Simulation summary

Compound & Symmetry & Case & Theory & Remark & Result & lab value \\
\hline
GaSbSe$_{3}$ & - & sheet & LDA & doubtful & density of electronic states g(E) within roughly 0.2 eV on either side of the Fermi level 0.255 states/eV per atom & - \\
BAlPSb & Pmm2 & - & GGA-PBE & doubtful & lattice parameter a 3.543 Å & - \\
TiMoN & I-4m2 & +0.8% biaxial strain in the (001) plane & PET-OMat-S (machine-learned potential) & - & average volume per atom 12.4 Å³ per atom & - \\
ordered In$_{0.25}$Al$_{0.75}$N & Pm & - & r²SCAN & - & average volume per atom 11.6 Å³ per atom & - \\
tellurium(II) bromide & P4$_{2}$/mnm & pressure: 4 GPa & r²SCAN+D3(BJ) & - & m$_{e}$* 0.23 mₑ & - \\
AuNi$_{3}$Sn$_{4}$ & P2/m & - & SevenNet-l3i5 (machine-learned potential) & - & average volume per atom 18.8 Å³ per atom & - \\
aluminium antimonide & - & - & MACE-MPA-0+D3(BJ) (machine-learned potential) & - & compression modulus 62 GPa & bulk modulus 57 GPa (zincblende, EDXD) \\
BaPd$_{2}$CTe & P4mm & -3% (001) biaxial strain & rSCAN & - & density of electronic states g(E) within roughly 0.2 eV on either side of the Fermi level 0.370 states/eV per atom & - \\
BAl$_{3}$N$_{4}$ & P3m1 & - & LDA & doubtful & m$_{e}$* 0.38 mₑ & - \\
Ti$_{6}$C$_{5}$N & P$\bar{3}$m1 & fixed Zr$_{6}$C$_{5}$N cell & LAK & - & density of electronic states g(E) within roughly 0.4 eV on either side of the Fermi level 0.216 states/eV per atom & - \\
Pt3Li3ZnSn & Pmm2 & - & LDA & - & ρ$_{calc}$ 11.41 g/cc; mean NN distance 2.641 Å; lattice parameter a 4.350 Å; unit-cell edge length b 5.574 Å; unit-cell parameter c 4.743 Å; mean distance between the lithium site and the 12 closest atoms 2.731 Å & - \\
RuAl$_{2}$ & I4/mmm & -1% (001) biaxial strain & GGA-PBEsol & - & lattice parameter a 3.096 Å; unit-cell parameter c 8.500 Å; ρ$_{calc}$ 6.320 g/cc; mean NN distance 2.571 Å; minimum distance from Ru to its nearest neighbors 2.571 Å; largest Ru–ligand distance in the first coordination shell 3.096 Å & unstrained RuAl2 (Fddd): density 6.206 g/cm³ (X-ray) \\
tin(II) oxide & Cmce & relaxed from Cmc2_1 & HSE03 & - & computed energy band gap 1.87 eV & SnO (P4/nmm): band gap 0.7 eV \\
CoC$_{2}$N$_{2}$S$_{2}$ & - & sheet, uniaxial strain ε$_{yy}$ = +6%, y in-plane and ⊥ shortest lattice vector & r²SCAN & doubtful & strain energy per atom 24.20 meV/atom; uniaxial stress (tension positive) 4.799 N/m & - \\
NiAs-type manganese monotelluride & - & +0.8% (0001) biaxial strain & LDA & - & ⟨v$_{F}$⟩ 2.422 10⁵ m/s; largest single-site spin moment (m$_{max}$) 2.668 Bohr magnetons; strain energy per atom 0.521 meV/atom; half-trace of the in-plane stress tensor (compression negative) 0.728 GPa & unstrained MnTe (P63/mmc): ordered moment 4.35 μB (single crystal, for Mn, single-crystal neutron diffraction at 90 K) \\
Nb$_{3}$W$_{2}$Mo$_{2}$ & Fmm2 & +1.5% (001) biaxial strain & r²SCAN & - & lattice parameter a 3.251 Å; unit-cell edge length b 4.608 Å; unit-cell parameter c 31.54 Å; ρ$_{calc}$ 11.79 g/cc; mean NN distance 2.740 Å; minimum distance from Nb to its nearest neighbors 2.762 Å & - \\